Task: estimate the DFT (PBEsol) result for PbCdTe2 (Imma).
Answer: ΔHf -0.3 eV per atom

Q: What does DFT-LDA give for Si3Ge5 (Cm) (+0.5% biaxial strain in the (001) plane)?
A: The E(ε) − E(0) is 0.569 meV per atom and the mean in-plane stress (negative in compression) is 0.865 GPa.

Q: What does DFT (PBEsol) give for BaCaSn2O6 (P4/mmm)?
A: The ΔHf is -2.3 eV per atom.

Q: What does GFN1-xTB (tight binding) give for a two-dimensional (2D) nanosheet of Nb3SnSe2S6 (+1.5% biaxial strain in its plane)?
A: The DOS within ~0.2 eV of EF is 0.813 states/eV per atom, the E(ε) − E(0) is 2.591 meV per atom and the mean normal membrane stress (tension positive) is 0.848 N/m.

Q: What does GFN1-xTB (tight binding) give for Ti4AlN3 (P6_3/mmc, no. 194) (+1.2% uniaxial strain along [11-20])?
A: The E(ε) − E(0) is 1.145 meV per atom and the stress along the uniaxial loading direction (positive for tension) is 2.921 GPa.

Task: estimate the GLLB-SC result for ordered Mg0.5Zn0.5F2 (I4_1/amd, no. 141) (at 5 GPa).
Answer: calculated band gap Eg 8.2 eV

Experimentally, Hf3N4 (I-43d) has a volume of 10.75 Å³/atom (diffraction).
Q: What does PET-MAD-S 1.6 (machine-learned potential) give for Hf3N4 (Fd-3m)?
A: The V/N is 13 Å3/atom.

Task: estimate the WC result for rock-salt LaP (Fm-3m) (+1.2% shear strain between [110] and [001]) (remark: doubtful).
Answer: DOS within ~0.2 eV of EF 0.115 states/eV per atom

Q: What does HSEsol give for Pb3NBi (Pm-3m, no. 221)?
A: The calculated band gap Eg is 0.0 eV.

Q: What does GW (G0W0 from PBE) give for ordered Sr0.5Ca0.5F2 (R-3m, no. 166) (+1.5% biaxial strain in the (0001) plane)?
A: The calculated band gap Eg is 10.2 eV.

Q: What does DFT (PBEsol) give for HfNbTi2O8 (P422, no. 89) (-2.4% biaxial strain in the (100) plane, other dimensions held)?
A: The net magnetic moment μ is 0.1 μB per atom.

Task: estimate the DFT (PBEsol) result for MnFe6Pt (P4/mmm, no. 123) (+1% uniaxial strain along [110]).
Answer: length of lattice vector a 4.051 Å, c 5.726 Å, crystal density 10.34 g/cc, ⟨dNN⟩ 2.460 Å, minimum distance from Mn to its nearest neighbors 2.524 Å and maximum distance from Mn to its first-shell neighbors 2.524 Å

Q: What does PBE+D3 give for CuGa2SiN4 (P-6m2, no. 187)?
A: The DOS within ~0.2 eV of EF is 0.172 states/eV per atom.

Q: What does DFT-LDA give for Nb2VN3 (P-6m2, no. 187)?
A: The V/N is 10 Å3/atom.

Task: estimate the r2SCAN meta-GGA result for ZrRuN2 (P-3m1, no. 164).
Answer: V/N 11 Å3/atom

Task: estimate the r2SCAN+rVV10 result for InBAsSb (R3m).
Answer: ΔHf 0.1 eV per atom

Task: estimate the DFT (PBEsol) result for TiSi2O6 (C222, no. 21) (-1.5% biaxial strain in the (100) plane).
Answer: maximum distance from O to its first-shell neighbors 1.795 Å and lattice strain Δd/d0 of the (100) planes 1.558 %

Q: What does r2SCAN meta-GGA give for Al8P2Bi3Sb3 (P3m1, no. 156)?
A: The crystal density is 4.710 g/cc, the ⟨dNN⟩ is 2.585 Å, the length of lattice vector a is 4.278 Å, the c is 28.25 Å and the average nearest-neighbor distance at the 4-coordinate Bi site is 2.694 Å.

Task: estimate the HSE06@PBE result for Ge5Si7 (P3m1).
Answer: calculated minimum direct energy gap 0.965 eV

Q: What does DFT (PBE) give for Li2MgZnH6 (Fm-3m, no. 225) (remark: doubtful: it includes the strain energy of another functional's geometry)?
A: The ΔHf is 0.0 eV per atom.

Task: estimate the PBE+D3(BJ) result for Mo3ReS8 (Imm2) (-1.5% uniaxial strain along [100]).
Answer: maximum distance from Mo to its first-shell neighbors 2.444 Å and mean transverse strain ε_trans 0.325 %

Q: What does HSE06 hybrid DFT give for a two-dimensional (2D) nanosheet of HfTiSiGeTe8?
A: The calculated minimum direct energy gap is 1.162 eV.

Q: What does DFT (PBE) give for Ni2B (dinickel boride) (I4/mcm, no. 140) (+2% biaxial strain in the (110) plane)?
A: The DOS within ~0.2 eV of EF is 0.627 states/eV per atom, the E(ε) − E(0) is 8.956 meV per atom and the mean in-plane stress (negative in compression) is 7.951 GPa.

Task: estimate the r2SCAN meta-GGA result for Co3Te4 (Fd-3m).
Answer: DOS within ~0.4 eV of EF 0.600 states/eV per atom

Q: What does MACE-MPA-0 (machine-learned potential) give for Cs3As5O9 (P31m, no. 157)?
A: The ΔHf is -1.6 eV per atom.

Task: estimate the DFT (PBEsol) result for a two-dimensional (2D) nanosheet of ordered W0.5Mo0.5S2 (+1.6% uniaxial strain along a shortest lattice vector).
Answer: lateral strain ε_lat (in-plane) -0.358 %

Task: estimate the CHGNet 0.3.0 (machine-learned potential) result for Pb2NbZrO6 (P4/mmm, no. 123) (+2% biaxial strain in the (001) plane).
Answer: E(ε) − E(0) 10.68 meV per atom and mean in-plane stress (negative in compression) 5.430 GPa

Task: estimate the DFT (PBEsol) result for Ge3Si (P-6m2) (+1.5% uniaxial strain along [0001]) (remark: doubtful: the gap is so narrow that the bands may be crossed or inverted).
Answer: calculated band gap Eg 0.1 eV

Task: estimate the DFT-LDA result for Ca2TiNbO6 (P4/mmm, no. 123).
Answer: DOS within ~0.2 eV of EF 0.181 states/eV per atom

Task: estimate the r2SCAN meta-GGA result for Ag3IBr2 (P-3m1, no. 164).
Answer: bulk modulus K 43 GPa

In the lab, unstrained InP (zincblende, F-43m) shows a band gap of 1.34 eV (300 K, direct).
Q: What does HSE06@PBE give for zinc-blende indium(III) phosphide (F-43m, no. 216) (+1% biaxial strain in the (001) plane)?
A: The calculated band gap Eg is 0.9 eV.

Task: estimate the DFT (PBEsol) result for B2Al3As3Sb2 (R3m, no. 160).
Answer: crystal density 4.489 g/cc, ⟨dNN⟩ 2.351 Å, length of lattice vector a 3.882 Å, c 48.55 Å and average nearest-neighbor distance at the 4-coordinate B site 2.319 Å